Computed values

Ru2Rh2Co3 (space group R3m)
functional: PET-OMat-S (machine-learned potential)
bulk modulus B_0: 198 GPa

Mg2CuTeO6 (space group P1), neutral Mg vacancy (V(Mg)) (5-fold site), calculated in a cell of 30 atoms
functional: r2SCAN meta-GGA
net spin magnetisation per cell: 3 μB
max. atomic spin moment m_s: 0.932 μB

USb2O6 (space group C2/m), sheet, 1 layer thick
functional: rVV10
calculated band-gap energy: 2.1 eV

Ta2MoSi2C5 (space group P3m1), Nb-for-Ta substitution (Nb(Ta)) (site 1 of 2), x_Nb = 12.5%
functional: optB88-vdW
density of states within about 0.4 eV of the Fermi energy: 0.435 states/eV per atom

HgZn4S2Te3 (space group R3m), (11-20) surface, 8.3 Å film
functional: DFT-LDA
remark: doubtful: it includes the strain energy of another functional's geometry
specific surface energy: 0.4 J/m^2

Sc4Sb3Se (space group Pmm2)
functional: DFT (PBEsol)
density of states within about 0.4 eV of the Fermi energy: 0.402 states/eV per atom

MgYPt4Al2, (11-20) film, about 9 Å thick, orientation given in the ordered crystal's axes, with zinc in place of the outermost magnesium
functional: r2SCAN meta-GGA
density of states within about 0.2 eV of the Fermi energy: 0.413 states/eV per atom

Cd4MnS4Se(1 0 0) surface (space group I-4), thickness t = 9.2 Å
functional: HSE06 hybrid DFT
specific surface energy: 0.6 J/m^2

IrCo5(0 1 0) surface (space group Cm), thickness t = 7.6 Å
functional: HSE06 hybrid DFT
remark: doubtful: it includes the strain energy of another functional's geometry
specific surface energy: 1.8 J/m^2

BaNbNiAs2 (space group I-4m2), P-for-As substitution (P(As)), 1-in-10 replacement
functional: optPBE-vdW
density of states within about 0.4 eV of the Fermi energy: 0.705 states/eV per atom

Mg3V2O8 (space group Cmce), Sn substituting for V, 1 in 4
functional: r2SCAN meta-GGA
substitution energy: 6.1 eV

Co2AlSi2 (space group P-3m1), Mg substituting for Si, 16.7% Mg
functional: DFT-LDA
density of states within about 0.4 eV of the Fermi energy: 0.551 states/eV per atom

D019 MoIr3(10-10) surface, thickness t = 4.7 Å
functional: HSE06 hybrid DFT
density of states within about 0.2 eV of the Fermi energy: 0.751 states/eV per atom

In3GaScAlP6 (space group C2)
functional: HSE06 hybrid DFT
median optical transition energy E_med: 4.964 eV
alloy formation enthalpy from the C222 parent compounds In3GaAl2P6 and In3GaSc2P6: 1.843 meV per atom

Sr2MgTeO6 (space group C2/m), S-for-O substitution (S(O)) (5-fold site), 1-in-24 replacement
functional: HSE06 hybrid DFT
calculated largest eigenvalue gap in the neighborhood of the Fermi level: 4.059 eV
calculated energy of the lowest unoccupied state relative to the highest occupied state: 4.059 eV

CsBeF3 (space group P212121)
functional: DFT (PBEsol)
lowest zone-center optical phonon frequency (negative if imaginary): 15.01 cm-1

Ca3Pd2Au, (110) film, about 7 Å thick, with Hg for the outermost Au
functional: HSE06 hybrid DFT
remark: doubtful
density of states within about 0.2 eV of the Fermi energy: 0.325 states/eV per atom

SrAgCu (space group P-6m2), (11-20) surface, 11.2 Å film
functional: r2SCAN meta-GGA
average nearest-neighbor distance ⟨d_NN⟩: 2.790 Å
z_max − z_min of the slab's atomic positions: 9.015 Å
minimum distance between any two atoms: 2.552 Å

Ga3N2P(11-20) surface (space group P3m1), thickness t = 10.2 Å
functional: HSE12
E_vac − E_CBM: 3.9 eV

Li3TaO4 (lithium orthotantalate) (space group C2/m), neutral Ta vacancy (V(Ta)), calculated in a cell of 48 atoms
functional: HSE06 hybrid DFT
remark: doubtful
calculated largest eigenvalue gap in the neighborhood of the Fermi level: 1.808 eV
measured: undoped Li3TaO4 (alloy, Fm-3m): band gap 4.65 eV

NbIr (space group P4/mmm), Al-for-Nb substitution (Al(Nb)), x_Al = 25%
functional: TASK
density of states within about 0.4 eV of the Fermi energy: 0.585 states/eV per atom

Au3Cu2(0 0 1) surface (space group C2/m), thickness t = 13.4 Å
functional: HSE06 hybrid DFT
calculated band-gap energy: 0.0 eV

CaTiF6 (calcium hexafluorotitanate) (space group C2/m)
functional: DFT-LDA
calculated band-gap energy: 4.9 eV

Ag2CdSiTe4 (space group I-42m)
functional: HSE06 hybrid DFT
calculated band-gap energy: 1.1 eV

NbPdSi(0 1 0) surface (space group Pnma), thickness t = 3.7 Å
functional: HSE12s
density of states within about 0.2 eV of the Fermi energy: 0.492 states/eV per atom

Cd2HgZn3S6 (space group P3m1), Ga substituting for Zn (site 1 of 3), 1 in 12
functional: DFT (PBEsol)
remark: doubtful: the moment doesn't fit the electron count, so bands are partly filled on this k-mesh
net spin magnetisation per cell: 0.556 μB
max. atomic spin moment m_s: 0.086 μB

YNiGeSi (space group Cmcm), (001) surface, 8.0 Å film
functional: PET-OMat-S (machine-learned potential)
specific surface energy: 1.2 J/m^2

Cr5MnSi2 (space group P-4m2), neutral Si-on-Cr antisite (Si(Cr)) (site 2 of 2), 32-atom supercell, elemental reference states
functional: optB86b-vdW
remark: doubtful: it includes the strain energy of another functional's geometry
defect formation energy: 0.9 eV

Ti3Sn2N5 (space group C2/m), (100) surface, 20.0 Å film
functional: r2SCAN meta-GGA
work function: 3.8 eV

Sn2BO3Br (space group P321)
functional: HSE06 hybrid DFT
cell volume per atom: 20 A^3/atom

ReTe2 (rhenium ditelluride) (space group Pa-3), (0 0 1) surface, thickness t = 13.1 Å
functional: rVV10
remark: doubtful: it includes the strain energy of another functional's geometry
specific surface energy: 0.8 J/m^2

Hf2TiN(0 1 0) surface (space group Immm), thickness t = 4.1 Å
functional: DFT (PBEsol)
density of states within about 0.2 eV of the Fermi energy: 0.601 states/eV per atom